r²SCAN predicts that Pd$_2$CuAu [P4/mmm, #123] has a lowest q = 0 optical phonon frequency ν$_{opt}$ (minus sign if imaginary) of 86.05 cm⁻¹.
rVV10 predicts that PtSnTe$_3$S [P3m1, #156] (+1% uniaxial strain along [11-20]) has a lowest q = 0 optical phonon frequency ν$_{opt}$ (minus sign if imaginary) of 31.91 cm⁻¹.
r²SCAN gives Li$_2$MgSnS$_4$ [P2/m, #10] a lowest q = 0 optical phonon frequency ν$_{opt}$ (minus sign if imaginary) of 99.50 cm⁻¹.
SevenNet-0 (machine-learned potential) gives Cu$_2$CdZrS$_2$Se$_2$ [Fmm2, #42] a lowest q = 0 optical phonon frequency ν$_{opt}$ (minus sign if imaginary) of 35.44 cm⁻¹.
MACE-MPA-0 (machine-learned potential) gives ZrTi$_2$N$_3$ [R32, #155] a lowest q = 0 optical phonon frequency ν$_{opt}$ (minus sign if imaginary) of 160.7 cm⁻¹.
r²SCAN predicts that ordered Sr$_{0.5}$Ca$_{0.5}$Br$_2$ [Cmmm, #65] (on the lattice of SrCaCl4) has a lowest q = 0 optical phonon frequency ν$_{opt}$ (minus sign if imaginary) of -49.27 cm⁻¹, a relative permittivity ε$_r$ (electronic contribution, averaged over directions) of 3.120 and a static refractive index n(0) averaged over directions of 1.766.
GGA-PBEsol gives KZn2BO3Cl2 [R32] (+1.5% biaxial strain in the (0001) plane) a lowest q = 0 optical phonon frequency ν$_{opt}$ (minus sign if imaginary) of 46.25 cm⁻¹.
HSE12 gives ZrRh$_2$Li [P4/mmm, #123] (+2.4% shear strain between [110] and [001]) a lowest q = 0 optical phonon frequency ν$_{opt}$ (minus sign if imaginary) of 131.9 cm⁻¹.
MACE-MPA-0 (machine-learned potential) predicts that Sr$_2$Au$_2$ZnSi$_5$ [Amm2, #38] (+0.5% uniaxial strain along [100]) has a lowest q = 0 optical phonon frequency ν$_{opt}$ (minus sign if imaginary) of 60.84 cm⁻¹.
rVV10 gives YGaI$_4$ [C2/m, #12] a lowest q = 0 optical phonon frequency ν$_{opt}$ (minus sign if imaginary) of 34.37 cm⁻¹.
GGA-PBEsol predicts that alpha-quartz GeO$_2$ [P3$_1$21, #152] (+1.6% uniaxial strain along [1-100], other dimensions held) has a lowest q = 0 optical phonon frequency ν$_{opt}$ (minus sign if imaginary) of 110.6 cm⁻¹, a relative permittivity ε$_r$ (electronic contribution, averaged over directions) of 3.179 and a static refractive index n(0) averaged over directions of 1.783. As measured, unstrained GeO2 (P42/mnm) has an electronic permittivity of 4.1 (in the basal plane). As measured, unstrained GeO2 (quartz, P3121) has a refractive index of 1.735.
MACE-MPA-0 (machine-learned potential) predicts that TiIrCuAl [F$\bar{4}$3m, #216] has a lowest q = 0 optical phonon frequency ν$_{opt}$ (minus sign if imaginary) of 100.4 cm⁻¹.